Nb3Mo in Fmmm / r²SCAN / average volume per atom 17.3 Å³ per atom
SrLa2 in P-3m1, (10-10) surface, 16.4 Å film / HSE12s / calculated bandgap energy 0.00 eV
zinc-blende BePo in F-43m, (110) surface, 6.2 Å film / HSE06 / ionisation energy 5.33 eV
ordered Hf0.8Zr0.2Se2 in C2/m, monoclinic / CHGNet 0.3.0+D3(BJ) (machine-learned potential) / average volume per atom 24.1 Å³ per atom
HfSc3Ge4Sb4 in I4mm, tetragonal / TM (remark: doubtful) / density of electronic states g(E) within roughly 0.4 eV on either side of the Fermi level 0.526 states/eV per atom
Ca3LaTi4O12 in Pm, F substituting for O (site 4 of 8), 1 in 24 / HISS / density of electronic states g(E) within roughly 0.4 eV on either side of the Fermi level 0.202 states/eV per atom
Ca3Lu4O9 in R3, rhombohedral, V_Lu× defect (site 4 of 4), 32-atom cell, from the pure elements / r²SCAN / defect formation enthalpy ΔH_f 13.37 eV
Ru3PtNi2 in Pmma / r²SCAN / density of electronic states g(E) within roughly 0.4 eV on either side of the Fermi level 1.385 states/eV per atom
Cu2ZnSnSe2Te2 in Fmm2, orthorhombic, V_Se× defect, 32-atom cell, from the pure elements / HSE06 (remark: doubtful: it includes the strain energy of another functional's geometry) / defect formation enthalpy ΔH_f 1.86 eV
CdSe in P42/mnm / MACE-MPA-0 (machine-learned potential) / average volume per atom 31.6 Å³ per atom [experiment: CdSe (P63mc): volume = 28.05 Å³/atom (diffraction)]
Au8Sb(1 1 0) in I4/mmm, tetragonal, 12.6 Å film / r2SCAN+SOC / density of electronic states g(E) within roughly 0.2 eV on either side of the Fermi level 0.384 states/eV per atom
Sr2In2O5(1 0 0) in C2/m, monoclinic, 4.8 Å film / HSEsol / calculated min. direct gap 3.006 eV